Computed values

When Cd₄SnTe₅ (#166) (on the lattice of Pb4SnTe5) is calculated with DFT-PBEsol (remark: without LO-TO splitting), the highest Γ-point phonon frequency is 113 cm⁻¹.
We ran DFT-PBEsol on YLu3C2F4 (Cm) (remark: without LO-TO splitting) and found that its highest Γ-point phonon frequency is 609 cm⁻¹.
In the lab, unstrained TiO2 (rutile, P42/mnm) shows a highest zone-centre phonon of 826 cm⁻¹ (B2g, highest Raman-active mode). We ran rigid-ion Morse (force field) on brookite TiO₂ (#61) (+4.5% shear strain between [100] and [001]) (remark: without LO-TO splitting) and found that its highest Γ-point phonon frequency is 870 cm⁻¹.
We ran r²SCAN+D3(BJ) on Sr4OSe3 (P4/mmm) (remark: without LO-TO splitting) and found that its highest Γ-point phonon frequency is 313 cm⁻¹.
Experiment gives SO2 (Aea2) at ambient pressure a highest zone-centre phonon of 1322 cm⁻¹ (infrared absorption). When SO₂ (#19) (at 2 GPa) is calculated with vdW-DF-C09 (remark: without LO-TO splitting), the highest Γ-point phonon frequency is 1193 cm⁻¹.
When InGa2AsSb2 (I-4m2) is calculated with DFT-r2SCAN (remark: without LO-TO splitting), the highest Γ-point phonon frequency is 234 cm⁻¹.
When Sn₃Ge₂Se₁₀ (#164) is calculated with r²SCAN+rVV10 (remark: doubtful: it relaxed to a cell whose proportions differ from the given one's by over 8%; without LO-TO splitting), the highest Γ-point phonon frequency is 285 cm⁻¹.
We ran DFT-PBEsol on Al2In2PAs3 (C2/m) (+2.4% biaxial strain in the (001) plane) (remark: without LO-TO splitting) and found that its highest Γ-point phonon frequency is 250 cm⁻¹.
We ran DFT-HSE06 on LiLuPdSn (#216) (on the lattice of LiLuNiSn) (remark: without LO-TO splitting) and found that its highest Γ-point phonon frequency is 382 cm⁻¹.
When Hf₂SnS₄Se₂ (#156) is calculated with SevenNet-l3i5+D3(BJ) (machine-learned potential) (remark: without LO-TO splitting), the highest Γ-point phonon frequency is 327 cm⁻¹.
We ran DFT-PBEsol on InGa₂NAs₂ (#44) (+1.12% shear strain between [100] and [001]) (remark: without LO-TO splitting) and found that its highest Γ-point phonon frequency is 434 cm⁻¹.
When Sn₂Si₇C (#160) (-0.75% biaxial strain in the (0001) plane) is calculated with MACE-MPA-0 (machine-learned potential) (remark: without LO-TO splitting), the highest Γ-point phonon frequency is 568 cm⁻¹.
We ran DFT-PBEsol on SrAuZnGa₂ (#119) (remark: without LO-TO splitting) and found that its highest Γ-point phonon frequency is 202 cm⁻¹.
When TaIrCo₄ (#216) is calculated with DFT-r2SCAN (remark: without LO-TO splitting), the highest Γ-point phonon frequency is 352 cm⁻¹.
When SnFe₃Ge₂ (#191) (-1% uniaxial strain along [11-20]) is calculated with SevenNet-l3i5 (machine-learned potential) (remark: without LO-TO splitting), the highest Γ-point phonon frequency is 278 cm⁻¹.
When Cd₃ZnSe₄ (#38) (+2.4% shear strain between [010] and [100]) is calculated with DFT-HSE06 (remark: without LO-TO splitting), the highest Γ-point phonon frequency is 193 cm⁻¹.
We ran PET-OMAD-S (machine-learned potential) on Y₂VSbO₈ (#119) (remark: without LO-TO splitting) and found that its highest Γ-point phonon frequency is 865 cm⁻¹.
We ran PET-OMat-S (machine-learned potential) on cooperite (PtS) (-2.4% biaxial strain in the (110) plane, other dimensions held) (remark: without LO-TO splitting) and found that its highest Γ-point phonon frequency is 495 cm⁻¹.
When Sr3N2 (C2/m) is calculated with DFT-PBEsol (remark: without LO-TO splitting), the highest Γ-point phonon frequency is 465 cm⁻¹.
We ran HSEsol on linzhiite (FeSi₂) (+2% uniaxial strain along [001], other dimensions held) (remark: without LO-TO splitting) and found that its highest Γ-point phonon frequency is 550 cm⁻¹.
We ran r²SCAN+D3(BJ) on InGa₃Te₂Se₂ (#160) (+1% biaxial strain in the (0001) plane, other dimensions held) (remark: without LO-TO splitting) and found that its highest Γ-point phonon frequency is 286 cm⁻¹.
We ran DFT-HSE06 on TaCu2In (Fm-3m) (on the lattice of TaOs2In) (remark: without LO-TO splitting) and found that its highest Γ-point phonon frequency is 167 cm⁻¹.
We ran DFT-HSE06 on LaTaGe (#129) (remark: without LO-TO splitting) and found that its highest Γ-point phonon frequency is 219 cm⁻¹.
When Rh₃Al₅ (#35) is calculated with PET-MAD-S 1.6 (machine-learned potential) (remark: without LO-TO splitting), the highest Γ-point phonon frequency is 423 cm⁻¹.